Calculated properties

Formula  Symmetry  Case  Theory  Remark  Result  experimental value
CuScSe₂  P3m1  -  PET-OMat-S (machine-learned potential)  -  ΔHf -1.1 eV per atom  -
Y2AsBi  P4/mmm  -  DFT (PBEsol)  -  electronic DOS in a window of about ±0.2 eV centered on the Fermi energy 0.119 states/eV per atom  -
Ba2Pd4Zn3Ga  P-4m2  -  mBEEF  doubtful: it includes the strain energy of another functional's geometry  ΔHf -0.6 eV per atom  -
PtCo₂GeSi₂  Amm2  -  PBEsol+DMFT  -  largest screened d-shell local moment in the paramagnetic phase 0.140 Bohr magnetons; largest instantaneous d-shell magnetic moment 1.355 Bohr magnetons; quasiparticle mass enhancement factor m*/mb 1.255  -
Hf₂NbTl  Cmcm  -  HSE06 hybrid DFT  -  V/N 21 Å^3/atom  -
MoAl₅  P321  -  r2SCAN meta-GGA  -  V/N 15 Å^3/atom  volume = 15.45 Å³/atom (diffraction)
C4H16Cl6N2Pt  Immm  at 2 GPa  HSE06+D3  -  calculated energy gap 3.6 eV  -
Cu₂MgI₄  Cmmm  -  HSE06 hybrid DFT  -  V/N 28 Å^3/atom  -
Cu₄Ni  I4/mmm  -  DFT (PBEsol)  -  ΔHf 0.0 eV per atom  -
Ba₂LaBiO₆  C2/m  -  SOGGA  -  V/N 17 Å^3/atom  -
BaAu4Se3  Cmcm  -  DFT (PBEsol)  -  electronic DOS in a window of about ±0.4 eV centered on the Fermi energy 0.236 states/eV per atom  -
CuSiO₃  R3c  -  MACE-MPA-0 (machine-learned potential)  -  C44 80.39 GPa; ν (Hill average) 0.309; polycrystalline P-wave velocity 8.281 km s⁻¹; transverse sound velocity vt of the polycrystalline aggregate 4.354 km s⁻¹; θD from the mean sound velocity 702.8 K  -
La2CoRu2Ni  C2/m  -  DFT (PBEsol)  -  electronic DOS in a window of about ±0.2 eV centered on the Fermi energy 0.799 states/eV per atom; electron spin polarization in an energy window around EF -10.72 %; maximum site-projected spin moment 0.893 Bohr magnetons  -
LaPtSbO₆  P3̄1c  -  SevenNet-0 (machine-learned potential)  -  Voigt–Reuss–Hill shear modulus 41.72 GPa; VRH-averaged elastic modulus E 112.3 GPa; Γ-point frequency of the computational cell's topmost phonon branch 623.3 cm⁻¹; energy relative to the P312 ordering -0.615 meV/atom; ν (Hill average) 0.346; polycrystalline P-wave velocity 4.991 km s⁻¹  -
C₂N₄O₄S₃  C2/c  at 3 GPa  r²SCAN+D3(BJ)  -  wavenumber of the lowest-lying optical phonon at the Brillouin zone centre (negative if imaginary) 60.48 cm⁻¹  -
MgGeAs₂  I4̄2d  +2.4% biaxial strain in the (100) plane  r2SCAN meta-GGA  -  hole effective mass (harmonic mean over directions) 0.192 m_0; total energy per atom referenced to zero strain 7.127 meV/atom; average in-plane stress (σxx + σyy)/2 (tensile > 0) 1.911 GPa  -
Ag₄Zn₂SnSiO₈  P1  -2.4% biaxial strain in the (100) plane  HSE06 hybrid DFT  -  calculated energy gap 1.7 eV  -
Zr₂V₂CN₃  Cmmm  -  RPA@r²SCAN  -  ΔHf -1.2 eV per atom  -
Cs2NbI6  Fm-3m  +2.4% biaxial strain in the (110) plane  PBEsol+DMFT  -  calculated energy gap 0.0 eV  -
ZnGa₂Se₄  Fd3̄m  -  PBEsol+D3(BJ)  -  hole effective mass (harmonic mean over directions) 0.560 m_0  -
ZnIn₄P₄Se  R3m  +2.4% biaxial strain in the (0001) plane  HSE06 hybrid DFT  -  lattice parameter a 4.253 Å; c-axis length 50.04 Å; density 4.623 g/cc; average distance from each atom to its closest neighbor 2.531 Å; d_min(Zn–first shell) 2.337 Å; longest Zn bond length in the first coordination shell 2.594 Å  -
Sc5Ir6Al  Immm  -  vdW-DF-cx  -  calculated energy gap 0.0 eV  -
Mg₃PN₃  P6₃/mmc  at 1.5 GPa  r2SCAN meta-GGA  -  lattice parameter a 3.501 Å; c-axis length 16.83 Å; density 2.713 g/cc; average distance from each atom to its closest neighbor 1.858 Å; d_min(N–first shell) 1.627 Å; longest N bond length in the first coordination shell 2.042 Å  -
Y₂H₂FBr₃  P3m1  -  HSE06+D3  -  calculated energy gap 4.8 eV  -
TiWPt₂Si₂  P2₁/m  -  PET-OMat-S (machine-learned potential)  without LO-TO splitting  highest phonon wavenumber at q = 0 (without LO–TO splitting) 433 cm⁻¹  -
YBa₂Ag₃O₆  P4/mmm  at 4 GPa  MACE-MPA-0 (machine-learned potential)  -  V/N 17 Å^3/atom  -
Sc₂Pt₃Pd₃  Pmmm  -  DFT (PBEsol)  -  electronic DOS in a window of about ±0.2 eV centered on the Fermi energy 0.807 states/eV per atom  -
ScVFe₂C  P4/mmm  -  PET-OMat-S (machine-learned potential)  -  B0 147 GPa  -
MgTiO₃  P4mm  on the lattice of MgHfO3  DFT-LDA  -  calculated direct band gap 3.044 eV  unstrained MgTiO3 (geikielite, R-3): band gap = 3.7 eV
MgZn₃Se₄  P4̄3m  -  PET-OMAD-S (machine-learned potential)  -  V/N 23 Å^3/atom  -
LuFeNO  P4/mmm  spins parallel  AM05  -  V/N 11 Å^3/atom  -
Nb₂MoS₂Se₄  P3m1  -  r²SCAN+rVV10  -  lattice parameter a 3.363 Å; c-axis length 19.70 Å; density 5.697 g/cc; average distance from each atom to its closest neighbor 2.537 Å  -